Calculated properties

## ordered In0.5Ga0.5Y2P3 (Cm)
HSE06 results
computed electronic band gap: 0.42 eV

## TlInZnSiTe4 (I222)
r²SCANh+SOC results
computed electronic band gap: 0.55 eV

## LaNbS4 (C2/c)
RS-DDH results
computed electronic band gap: 1.06 eV

## ZrNb2Pt (P42/mmc)
r2SCAN results
computed electronic band gap: 0.00 eV

## LaYO3 (R-3)
HSE06 results
computed electronic band gap: 5.52 eV

## ordered BeSiP0.5As1.5 (C2)
HSE12s results
computed electronic band gap: 1.57 eV

## Hg2CdTe3 (Imm2)
HSE06 results
computed electronic band gap: 0.41 eV

## ordered Cd0.5Hg0.5S0.5Te0.5 (Cm), strained +2.4% in shear between [010] and [001]
optB88-vdW results
computed electronic band gap: 0.00 eV

## MoP (I41md)
HSE06 results
computed electronic band gap: 0.00 eV
experiment: MoP (P-6m2): band gap = 0 eV (a metal, no gap)

## Pb2FeWO6 (Fm-3m)
v2-sregTM results
computed electronic band gap: 0.00 eV

## NiSi (Pmmn)
HSE06 results
computed electronic band gap: 0.00 eV
experiment: NiSi (Pnma): band gap = 0 eV (a metal, no gap)

## CaO2 (Immm)
HSE06 results
computed electronic band gap: 4.25 eV

## B5N3P2 (Imm2)
HSE06 results
computed electronic band gap: 0.97 eV

## Nb4CuGaC2 (P-6m2)
HSE12 results
computed electronic band gap: 0.00 eV

## BaIrCoB2 (I-4m2)
HSEsol results
computed electronic band gap: 0.00 eV

## ordered BiTe0.5S1.5 (P1)
evGW@r²SCAN results
computed electronic band gap: 1.22 eV